Computed values

formula  space group  functional  remark  result  experimental value
Co5La6TeO18  P2_1/c, no. 14  r2SCAN+U  the magnetic order is undecided  largest atom-resolved magnetic moment 2.55 μ_B; μ0M 0.29 T  -
CsCl-type GaRh  -  GGA-PBE  -  formation energy per atom -0.66 eV atom⁻¹  formation enthalpy -0.7587 eV/atom (powder, high-temperature direct synthesis calorimetry)